First-principles data

DFT (r2SCAN) run on InSc4AgS8 (#216) finished: formation energy = -1.75 eV per atom
DFT (r2SCAN) run on Al7Cu5ZrH (#8) finished: formation energy = -0.28 eV per atom
r2SCAN+rVV10 run on TcCuO4 (#215) finished: formation energy = -1.27 eV per atom
r2SCAN+rVV10 run on CsN2 (#71) finished: formation energy = -0.30 eV per atom
DFT (r2SCAN) run on Ti6Ge5 (Ibam) finished: formation energy = -0.71 eV per atom; vs measured: formation enthalpy -772 kJ/mol (give or take 0.052, by the third law with an estimated entropy, at 298 K, by Knudsen effusion mass spectrometry)
DFT (PBE) run on RbCu4S4 (P-3m1) finished: formation energy = -0.37 eV per atom
r2SCAN+rVV10 run on BiLiS2 (#141) finished: formation energy = -0.86 eV per atom
DFT (r2SCAN) run on ordered Sr0.2Ca0.8O (#12) finished: formation energy = -3.15 eV per atom